In4N3P [Cm, No. 8], +1.6% (001) biaxial strain
functional: DFT (PBEsol)
volume: 17.9 Å³ per atom

chalcopyrite silver indium diselenide [I-42d, No. 122], +0.8% uniaxial deformation along [001]
functional: DFT (PBEsol)
volume: 27.3 Å³ per atom
experiment: unstrained AgInSe2 (I-42d): volume = 27.27 Å³/atom (diffraction)

AgC5N6H3 [P21/c, No. 14]
functional: DFT (PBEsol)
volume: 10.8 Å³ per atom
experiment: volume = 10.72 Å³/atom (273 K, diffraction)

Sr2La2CoW2O12 [R-3m, No. 166]
functional: PET-OMat-S (machine-learned potential)
volume: 13.2 Å³ per atom